How well do first-principles methods describe V2AlC MAX phase?

Shear modulus. Calculations give 133 GPa with DFT (PBE), 148 GPa with PBE0, 142 GPa with DFT (PBEsol), 139 GPa with HSE06 hybrid DFT, 137 GPa with MS2, 135 GPa with optB86b-vdW, 140 GPa with revTPSS, 135 GPa with rev-vdW-DF2, 150 GPa with revPBE+D3, 132 GPa with BEEF-vdW, 133 GPa with B3LYP, 139 GPa with r2SCAN meta-GGA, 150 GPa with HSE06+D3 and 147 GPa with DFT-LDA. Measurements give 116 GPa.

Transverse speed of sound. Calculations give 5.29 km/s with r2SCAN meta-GGA, 5.21 km/s with BEEF-vdW, 5.34 km/s with r2SCAN+D3, 5.17 km/s with RPBE, 5.18 km/s with rVV10, 5.35 km/s with AM05, 5.22 km/s with DFT (PBE), 5.36 km/s with DFT-LDA, 5.32 km/s with DFT (PBEsol), 5.25 km/s with MS2, 5.19 km/s with revPBE, 5.23 km/s with OFR2, 5.24 km/s with vdW-DF3-opt2 and 5.31 km/s with revTPSS. Measurements give 4913 m/s, or 4.913 km/s (211 MAX phase) and 4.91 km/s (by ultrasonic pulse echo, on a polycrystal).

Resistivity at 300 K. Calculations give 18.59 μΩ cm with phonons alone in r2SCAN, at 300 K, 19 μΩ cm with r2SCAN meta-GGA and 16.25 μΩ cm with DFT (PBEsol). In the lab it is 25 μΩ cm (211 MAX phase, 300 K).

Lattice constant a. Calculations give 2.906 Å with DFT (PBE), 2.902 Å with BEEF-vdW, 2.877 Å with r2SCANh, 2.955 Å with vdW-DF2, 2.831 Å with HSE06+D3, 2.879 Å with DFT (PBEsol), 2.895 Å with rev-vdW-DF2, 2.868 Å with PBE+D3, 2.908 Å with optB88-vdW, 2.886 Å with r2SCAN meta-GGA, 2.874 Å with HSE06 hybrid DFT, 2.857 Å with DFT-LDA, 2.882 Å with OFR2 and 2.869 Å with PBE0. In the lab it is 2.916 Å and 2.91 Å (powder, XRD).

Band gap. Calculations give 0.00 eV with vdW-DF, 0.00 eV with BLYP, 0.00 eV with revTPSS, 0.00 eV with DFT-LDA, 0.00 eV with DFT (PBEsol), 0.00 eV with SOGGA, 0.00 eV with r2SCAN meta-GGA, 0.00 eV with EV93, 0.00 eV with PBEsol+DMFT, 0.00 eV with BEEF-vdW, 0.00 eV with HSE06 hybrid DFT, 0.00 eV with HISS, 0.00 eV with DFT (PBE) and 0.00 eV with SCAN. Measurements give 0 eV (MAX phase, a metal, no gap).

Bulk modulus. Calculations give 184 GPa with DFT (PBEsol), 194 GPa with r2SCAN+D3, 200 GPa with PBE0, 177 GPa with rev-vdW-DF2, 194 GPa with DFT-LDA, 181 GPa with vdW-DF-cx, 189 GPa with SCAN, 161 GPa with PET-OMAD, Reuss's bound at 300 K, on a structure that the potential relaxed and DFT didn't, 186 GPa with r2SCAN meta-GGA, 184 GPa with revTPSS, 185 GPa with OFR2, 189 GPa with r2SCAN+rVV10, 172 GPa with DFT (PBE) and 196 GPa with HSE06 hybrid DFT. In the lab it is 152 GPa (sound velocities).